Calculated properties

| Compound | Symmetry | System | Method | Remark | Result | experiment |
|---|---|---|---|---|---|---|
| Ge$_2$Bi$_2$Te$_5$ | R3m | +0.5% (0001) biaxial strain | rev-vdW-DF2 | - | unit cell dimension a 4.309 Å; cell parameter along the c axis 53.73 Å; mass per unit volume 6.926 g/cm³; mean nearest-neighbour distance 2.994 Å; shortest Te–neighbor distance in the first coordination shell 2.854 Å; maximum distance from Te to its first-shell neighbors 3.292 Å | unstrained Ge2Bi2Te5 (trigonal, P-3m1): density = 7.17 g/cm³ (293 K, from X-ray cell) |
| Eu$_2$SrGe$_3$O$_9$ | C2/c | - | PBE+U | - | unit cell dimension a 12.73 Å; b 7.373 Å; cell parameter along the c axis 11.39 Å; angle between the a and c axes of the conventional cell 111.4 deg | - |
| InAlTe$_3$ | P6$_3$/mmc | at p = 4 GPa | DFT-PBE | - | unit cell dimension a 4.471 Å; cell parameter along the c axis 17.21 Å; mass per unit volume 5.846 g/cm³; mean nearest-neighbour distance 2.740 Å; shortest Al–neighbor distance in the first coordination shell 2.582 Å; maximum distance from Al to its first-shell neighbors 2.767 Å | - |
| Mo$_6$SnS$_8$ Chevrel phase | - | - | DFT-PBEsol | - | unit cell dimension a 9.064 Å; cell parameter along the c axis 11.34 Å; mass per unit volume 5.870 g/cm³; mean nearest-neighbour distance 2.417 Å; shortest Mo–neighbor distance in the first coordination shell 2.377 Å; maximum distance from Mo to its first-shell neighbors 2.750 Å | a = 9.174, c = 11.367 Å (powder, diffraction) |
| Cs$_2$HgS$_2$ | Pbam | - | DFT-PBEsol | - | unit cell dimension a 7.917 Å; b 10.10 Å; cell parameter along the c axis 4.524 Å; mass per unit volume 4.872 g/cm³; mean nearest-neighbour distance 2.809 Å; shortest Cs–neighbor distance in the first coordination shell 3.556 Å | - |
| InGa$_4$PAs$_4$ | Cm | - | DFT-PBE | - | unit cell dimension a 13.54 Å; b 4.089 Å; cell parameter along the c axis 10.02 Å; mass per unit volume 4.973 g/cm³; mean nearest-neighbour distance 2.470 Å; angle between the a and c axes of the conventional cell 119.4 deg | - |
| Pb$_3$ZrTi$_2$O$_9$ | P4mm | +0.8% axial strain in the [001] direction | DFT-PBE | - | unit cell dimension a 3.909 Å; cell parameter along the c axis 14.25 Å; mass per unit volume 7.263 g/cm³; mean nearest-neighbour distance 2.033 Å; shortest Pb–neighbor distance in the first coordination shell 2.491 Å; maximum distance from Pb to its first-shell neighbors 2.513 Å | - |
| MoTe$_2$ | P2$_1$/m | +4.5% (001) biaxial strain | PBE+D3(BJ) | - | unit cell dimension a 6.622 Å; b 3.625 Å; cell parameter along the c axis 12.79 Å; mass per unit volume 7.614 g/cm³; mean nearest-neighbour distance 2.739 Å; shortest Mo–neighbor distance in the first coordination shell 2.697 Å | MoTe2 (1T' monoclinic, P21/m): a = 6.328, b = 3.477 Å (300 K, monoclinic setting, neutron powder diffraction, on the paper's own axes); unstrained MoTe2 (β, monoclinic, P21/m): density = 7.67 g/cm³ |
| Ga$_3$Al$_2$NP$_4$ | R3m | - | DFT-PBEsol | - | unit cell dimension a 3.737 Å; cell parameter along the c axis 45.59 Å; mass per unit volume 3.624 g/cm³; mean nearest-neighbour distance 2.222 Å | - |
| LiCdPO4 | Pnma | - | DFT-PBEsol | - | unit cell dimension a 10.76 Å; b 6.288 Å; cell parameter along the c axis 4.792 Å; mass per unit volume 4.390 g/cm³; mean nearest-neighbour distance 1.726 Å | - |
| GaAlP2 | P3m1 | - | DFT-PBEsol | - | unit cell dimension a 3.844 Å; cell parameter along the c axis 6.328 Å; mass per unit volume 3.253 g/cm³; mean nearest-neighbour distance 2.358 Å | - |
| hexagonal diamond Si | P6$_3$/mmc | +1.6% axial strain in the [0001] direction | DFT-r2SCAN | - | unit cell dimension a 3.821 Å; cell parameter along the c axis 6.438 Å; mass per unit volume 2.292 g/cm³; mean nearest-neighbour distance 2.355 Å; shortest Si–neighbor distance in the first coordination shell 2.355 Å; maximum distance from Si to its first-shell neighbors 2.394 Å | unstrained Si (diamond type, Fd-3m): density = 2.33 g/cm³; unstrained Si (δ, hP4, P63/mmc): a = 3.8, c = 6.28 Å (metastable, decompressed from β-Si) |
| In$_2$AlGaAs$_3$Sb | Pmm2 | - | DFT-PBEsol | - | unit cell dimension a 4.234 Å; b 8.452 Å; cell parameter along the c axis 5.981 Å; mass per unit volume 5.220 g/cm³; mean nearest-neighbour distance 2.542 Å | - |
| LiNbNCl | P$\bar{6}$m2 | at p = 12 GPa | DFT-PBEsol | - | unit cell dimension a 2.964 Å; cell parameter along the c axis 12.16 Å; mass per unit volume 5.362 g/cm³; mean nearest-neighbour distance 2.236 Å; shortest Nb–neighbor distance in the first coordination shell 2.132 Å; maximum distance from Nb to its first-shell neighbors 2.524 Å | - |
| Hf$_3$VO$_8$ | Pmmm | - | DFT-PBEsol | - | unit cell dimension a 3.504 Å; b 4.945 Å; cell parameter along the c axis 7.000 Å; mass per unit volume 9.782 g/cm³; mean nearest-neighbour distance 2.113 Å | - |
| Sn$_3$GeO$_8$ | Cmmm | -1% axial strain in the [001] direction | DFT-PBE | - | unit cell dimension a 6.720 Å; b 6.743 Å; cell parameter along the c axis 6.257 Å; mass per unit volume 6.521 g/cm³; mean nearest-neighbour distance 1.992 Å; shortest Sn–neighbor distance in the first coordination shell 2.062 Å | - |
| Ga$_4$Al$_4$P$_3$As$_5$ | Pm | +1.6% axial strain in the [010] direction | DFT-PBEsol | - | unit cell dimension a 6.786 Å; b 4.004 Å; cell parameter along the c axis 12.93 Å; mass per unit volume 4.038 g/cm³; mean nearest-neighbour distance 2.401 Å; shortest P–neighbor distance in the first coordination shell 2.364 Å | - |
| ScCu3Se3 | R-3 | - | DFT-r2SCAN | - | unit cell dimension a 6.818 Å; cell parameter along the c axis 19.32 Å; mass per unit volume 6.053 g/cm³; mean nearest-neighbour distance 2.453 Å; shortest Se–neighbor distance in the first coordination shell 2.406 Å; maximum distance from Se to its first-shell neighbors 2.744 Å | ScCu3Se3 (trigonal, Cu2Gd2/3Se2 type): density = 6.34 g/cm³ (X-ray) |
| LiZnSb | P4/nmm | - | DFT-r2SCAN | - | unit cell dimension a 4.279 Å; cell parameter along the c axis 6.827 Å; mass per unit volume 5.157 g/cm³; mean nearest-neighbour distance 2.784 Å; shortest Sb–neighbor distance in the first coordination shell 2.746 Å; maximum distance from Sb to its first-shell neighbors 3.070 Å | LiZnSb (GaGeLi type, P63mc): density = 5.222 g/cm³ |
| Ca2Cr2O5 | Pbam | +1% biaxial strain in the (001) plane | DFT-r2SCAN | not the ground state | unit cell dimension a 5.402 Å; b 10.13 Å; cell parameter along the c axis 3.875 Å; mass per unit volume 4.136 g/cm³; mean nearest-neighbour distance 2.010 Å; shortest O–neighbor distance in the first coordination shell 1.872 Å | - |
| Sn$_3$GeO$_4$ | Cm | at p = 1 GPa | rVV10 | - | unit cell dimension a 5.062 Å; b 4.667 Å; cell parameter along the c axis 11.68 Å; mass per unit volume 5.933 g/cm³; mean nearest-neighbour distance 2.099 Å; shortest Ge–neighbor distance in the first coordination shell 1.962 Å | - |
| double perovskite Ba₂CoMoO₆ | - | - | DFT-r2SCAN | - | unit cell dimension a 8.057 Å; mass per unit volume 6.675 g/cm³; mean nearest-neighbour distance 2.135 Å; shortest Mo–neighbor distance in the first coordination shell 1.937 Å; maximum distance from Mo to its first-shell neighbors 1.937 Å | a = 8.088 Å (295 K, powder X-ray diffraction) |
| Sb$_2$SeTe$_2$ | - | 2D sheet | DFT-PBEsol | - | unit cell dimension a 4.153 Å; mean nearest-neighbour distance 2.935 Å; geometric thickness (center to center of the outermost atoms) 7.227 Å; shortest Sb–neighbor distance in the first coordination shell 2.803 Å; maximum distance from Sb to its first-shell neighbors 3.131 Å | - |
| Hf$_3$TaNb$_2$C$_6$ | P$\bar{3}$m1 | -1.2% (11$\bar{2}$0) biaxial strain | DFT-PBE | - | unit cell dimension a 3.197 Å; cell parameter along the c axis 15.65 Å; mass per unit volume 11.58 g/cm³; mean nearest-neighbour distance 2.238 Å; shortest C–neighbor distance in the first coordination shell 2.223 Å; maximum distance from C to its first-shell neighbors 2.310 Å | - |